DFT results

At the r2SCAN+rVV10 level, LiAlTiO4 in Pmc21 shows a bulk elastic modulus of 181 GPa.

According to DFT (PBE), NaVO$_3$ in Pnma, orthorhombic has a net spin moment of 0.0 μB per atom.

According to r2SCAN+rVV10, La$_2$O$_2$(CO$_3$) in C2, monoclinic has a net spin moment of 0.0 μB per atom.

According to r2SCAN+rVV10, AlSeBr$_7$ in R3m, rhombohedral has a net spin moment of 0.0 μB per atom.

At the hybrid DFT (HSE06) level, BaMgSiS4 in I-4 shows a calculated minimum direct band gap of 3.96 eV.

At the r2SCANh level, Ba$_2$YBiO$_6$ in C2/m, monoclinic shows an average volume per atom of 16 Å^3/atom. As measured, Ba2YBiO6 (Fm-3m) has a volume of 15.73 Å³/atom (diffraction).

At the DFT (r2SCAN) level, Na$_3$ScIr$_2$O$_9$ in P$\bar{3}$m1, trigonal shows a largest local moment of 0.84 Bohr magnetons and a saturation magnetization of 0.00 T.

According to DFT (PBE), Mn$_2$Co$_2$As$_3$S in Pm, monoclinic has a density of 7.47 g cm⁻³, a signed distance to the hull of all other phases (positive above) of 104 meV per atom, a cohesive energy E$_c$ of 3.99 eV/atom and a DOS at the Fermi level of 0.57 per eV per atom.

According to DFT (r2SCAN), YRhP in Pnma, orthorhombic has an occupied Rh d-state mismatch relative to copper of 0.52 eV.

According to DFT (PBE), TiV2Sb in P42/mmc has an average volume per atom of 16 Å^3/atom.

At the DFT (r2SCAN) level, Tm2PtGe6 in Amm2 (remark: 4f moments left out) shows a net spin moment of 0.0 μB per atom.

At the DFT (PBE) level, NdRu2Si2 in I4/mmm shows a bulk elastic modulus of 136 GPa.

At the DFT (r2SCAN) level, zircon ScVO$_4$ (element: Li) shows an avg. E$_{bind}$ of interstitial Li of 1.88 eV/atom, a V$_{avg}$ for Li intercalation of 1.88 V, a volume increase of the Li-filled structure relative to the unfilled host of 2.2 %, a lithium uptake in atoms per formula unit of 2 and a ΔE vs. competing phases (Li-filled host) of 93 meV per atom.

According to hybrid DFT (HSE06), palmierite-type Sr$_3$V$_2$O$_8$ has a calculated VBM–CBM gap of 5.3 eV. Measurements on Sr3V2O8 (R-3m) find a band gap of 3.45 eV (powder, 295 K, UV-visible diffuse reflectance).

At the DFT (r2SCAN) level, NaMn2HO2 in Imm2 shows a largest local moment of 3.58 Bohr magnetons, a saturation magnetization of 0.00 T and an energy of the lowest non-ferromagnetic order relative to the ferromagnetic state of -235 meV per magnetic atom.

At the DFT (PBE) level, antiperovskite Ca$_3$GeN shows a formation energy from the elements of -0.7 eV/atom.

At the DFT (r2SCAN) level, Li$_2$MnOSe in Imma, orthorhombic shows a formation energy from the elements of -1.6 eV/atom.

At the DFT (r2SCAN) level, NiZnGe in P4/mbm shows a G-modulus of 61 GPa and an E of 159 GPa.

According to r2SCAN+rVV10, In2Te3 in Cc has a density of 5.63 g cm⁻³, a signed distance to the hull of all other phases (positive above) of 7 meV per atom and a cohesive energy E$_c$ of 2.97 eV/atom. Experiment gives In2Te3 (F-43m) a density of 5.78 g/cm³ (300 K) and a cohesive energy of 2.72 eV per atom (heats of formation).

According to DFT (PBE), TmNi₃Be₂ in P6/mmm has a G-modulus of 81 GPa and an E of 205 GPa.

According to DFT (r2SCAN), Ta$_3$Ga$_2$ in P4/mbm, tetragonal has a G-modulus of 120 GPa and an E of 300 GPa.

At the r2SCAN+rVV10 level, KNi4Te4 in I4/mmm shows an average volume per atom of 22 Å^3/atom.

At the DFT (r2SCAN) level, CsH$_4$ in P6$_3$/m, hexagonal shows a density of 1.55 g cm⁻³, a signed distance to the hull of all other phases (positive above) of 28 meV per atom and a cohesive energy E$_c$ of 2.08 eV/atom.

At the DFT (r2SCAN) level, α-NaOH shows a calculated minimum direct band gap of 3.69 eV.

At the DFT (r2SCAN) level, FeRuAl$_2$ in I4/mmm, tetragonal shows a density of 6.70 g cm⁻³, a signed distance to the hull of all other phases (positive above) of 109 meV per atom, a cohesive energy E$_c$ of 5.01 eV/atom and a DOS at the Fermi level of 0.65 per eV per atom.

According to DFT (r2SCAN), La$_2$Mn$_3$FeSi$_4$ in P$\bar{4}$m2, tetragonal has a largest local moment of 3.61 Bohr magnetons, a saturation magnetization of 0.17 T, an absolute DOS spin polarization at E$_F$ of 4 % and an energy of the lowest non-ferromagnetic order relative to the ferromagnetic state of -105 meV per magnetic atom.

According to r2SCAN+rVV10, RbCa$_2$BrCl$_4$ in I4/mcm, tetragonal has a formation energy from the elements of -2.6 eV/atom.

At the r2SCAN+U level, LiFeSi$_2$O$_6$ in P2$_1$/c, monoclinic shows a formation energy from the elements of -2.7 eV/atom.

At the DFT (r2SCAN) level, K2Co(HPO3)2·2H2O in C2/m shows a formation energy from the elements of -1.6 eV/atom.

At the r2SCAN+U level, LiNi$_2$O$_4$ in P2/m, monoclinic shows a largest local moment of 0.98 Bohr magnetons, a saturation magnetization of 0.18 T and an energy of the lowest non-ferromagnetic order relative to the ferromagnetic state of 1 meV per magnetic atom.

At the DFT (r2SCAN) level, GdCrReB6 in Imm2 shows a bulk elastic modulus of 251 GPa.

According to DFT (r2SCAN), ErRh₂Zn in Fm3̄m (remark: 4f moments left out) has a net spin moment of 0.0 μB per atom.